Calculated properties

Q: What does r2SCAN meta-GGA give for Al2Mn2La (space group I4/mmm)?
A: The volume is 21.1 Å³/atom.

Q: What does DFT (PBE) give for Li7Si2B2 (space group R-3m)?
A: The formation energy is -0.18 eV/atom.

Task: estimate the r2SCAN meta-GGA result for MnRh2Si (space group Pnma).
Answer: largest atomic moment 3.89 μB, magnetisation 0.00 T, size of the spin polarisation at Fermi level 0.0 % and lead of parallel spins over the best other order -34 meV per magnetic atom

When Li3BN2 (P42/mnm) is measured, the formation enthalpy is -534.5 kJ/mol, or -0.9233 eV/atom (high-temperature oxide melt drop solution calorimetry).
Q: What does the RPA on formation and cohesion (on PBEsol's orbitals) give for α-Li3BN2?
A: The formation energy by the RPA is -0.90 eV per atom and the cohesive energy by the RPA is 4.16 eV per atom.

Task: estimate the r2SCAN meta-GGA result for TiCaCs2F6 (space group Fm-3m).
Answer: formation energy -3.43 eV/atom

Task: estimate the r2SCAN meta-GGA result for Cd3FeS4O16 (space group Pm).
Answer: formation energy -1.50 eV/atom

Task: estimate the r2SCAN+rVV10 result for GaCsCl4 (space group I4_1/a).
Answer: centre of the filled Cs p states -5.61 eV and height of the Cl p band's lower edge above the Cs p band's upper edge 2.05 eV

In experiments on B2F4 (P21/c), the volume is 14.07 Å³/atom (diffraction).
Task: estimate the optB86b-vdW result for B2F4 (space group P2_1/c).
Answer: volume 13.4 Å³/atom

Q: What does r2SCAN meta-GGA give for Mo2LaLiO8 (space group C2)?
A: The volume is 13.6 Å³/atom.

Task: estimate the HSE06 hybrid DFT result for ThCN (space group C2/m).
Answer: formation energy -1.02 eV/atom

Experimentally, ZrCl3 (hexagonal) has a density of 3 g/cm³.
Q: What does r2SCAN+rVV10 give for ZrCl3 (space group P3_112)?
A: The density is 3.42 g/cm³, the energy above competing phases is 57 meV/atom and the cohesive energy is 4.54 eV/atom.

Task: estimate the HSE06 hybrid DFT result for KSiBO4 (space group P6_3).
Answer: net magnetic moment 0.00 μB/atom